First-principles data

## Ba4Ta2O9 in P63/m, +2.4% strain applied along the [1-100] axis
hybrid DFT (HSE06) results
volume: 17.8 Å³/atom
lab value: unstrained Ba4Ta2O9 (P63/m): volume = 17.83 Å³/atom (diffraction)

## Mn3N in P-6m2
DFT-PBEsol results
volume: 9.0 Å³/atom

## β1-Cu3Al in Fm-3m, -0.5% strain applied along the [111] axis
DFT (LDA) results
volume: 11.6 Å³/atom

## MnNi5 in P-62m, biaxial ε∥ = -1.5%, (0001) plane
MACE-MPA-0 (machine-learned potential) results
volume: 11.0 Å³/atom

## Ga3Al3As2Sb4 in P3m1, -2.4% biaxial strain in the (10-10) plane
DFT-PBEsol results
volume: 26.2 Å³/atom

## HfSn3S7Se in R3m
DFT (r2SCAN) results
volume: 24.0 Å³/atom

## Sr2Cu2CoO2S2 in I4/mmm
DFT-PBEsol results
volume: 15.0 Å³/atom
lab value: volume = 15.68 Å³/atom (diffraction)

## layered perovskite Sr2MoO4 in I4/mmm
CHGNet 0.3.0 (machine-learned potential) results
volume: 15.0 Å³/atom

## Li2YScSe4 in P2/m
DFT-PBEsol results
volume: 21.1 Å³/atom

## TaNb3As2N2 in Cm, at a pressure of 4.5 GPa
PET-OMat-S (machine-learned potential) results
volume: 14.0 Å³/atom

## AgIn6Sb in P4/mmm
hybrid DFT (HSE06) results
remark: doubtful: the cell may not be fully relaxed
volume: 25.8 Å³/atom

## MoAu5 in P2/m, -0.8% biaxial strain in the (001) plane
EAM (force field) results
volume: 17.1 Å³/atom

## Cu4Al in P213, biaxial ε∥ = +2%, (110) plane
PET-OMAD-S (machine-learned potential) results
volume: 12.4 Å³/atom

## LuNi5 in P6/mmm
PET-OMat-S (machine-learned potential) results
volume: 13.2 Å³/atom
lab value: volume = 13.39 Å³/atom (diffraction)

## Ta3Mo5 in R32
DFT (r2SCAN) results
volume: 16.8 Å³/atom

## Ba2Pt2Pd2P3 in I-4m2
PET-MAD-S 1.6 (machine-learned potential) results
volume: 20.3 Å³/atom

## Co2Al3 in I4/mmm
DFT (LDA) results
volume: 11.7 Å³/atom

## Pr2GeBr2 in P-3m1
rev-vdW-DF2 results
volume: 31.3 Å³/atom

## Cu2HgSnSeTe3 in Cm
DFT-PBEsol results
volume: 28.1 Å³/atom

## Pd3Cu2In2 in R-3m, biaxial ε∥ = -0.5%, (0001) plane
SevenNet-0 (machine-learned potential) results
volume: 16.3 Å³/atom

## V6WPd in Fmmm
DFT (r2SCAN) results
volume: 13.7 Å³/atom

## BaZrTi2O7 in C2
hybrid DFT (HSE06) results
volume: 15.3 Å³/atom

## Zr2PtS6 in P-31m, -1% biaxial strain in the (0001) plane
HSE06+D3 results
volume: 21.9 Å³/atom

## Al4AsP3S8Se8 in C2
PET-OMat-S (machine-learned potential) results
volume: 26.3 Å³/atom

## In8Al2As8BiSb in Pm
DFT (r2SCAN) results
volume: 29.0 Å³/atom

## NiSb2Se6 in C2/m
r²SCAN+rVV10 results
volume: 23.7 Å³/atom

## Ta5Cu in C2/m
DFT (r2SCAN) results
volume: 17.3 Å³/atom

## LiBSe2 in I-42d, -0.5% strain applied along the [001] axis
DFT (r2SCAN) results
volume: 17.7 Å³/atom

## NbVPt14 in P-1
DFT (r2SCAN) results
volume: 15.2 Å³/atom

## CsRb2BiO4 in I-42m
vdW-DF-cx results
volume: 24.9 Å³/atom

## CuMoFe2Pt4 in P4/mmm, +0.75% biaxial strain in the (001) plane
hybrid DFT (HSE06) results
volume: 14.4 Å³/atom

## Ag3Cu3Sn2 in R3m, at a pressure of 3 GPa
DFT (r2SCAN) results
volume: 16.1 Å³/atom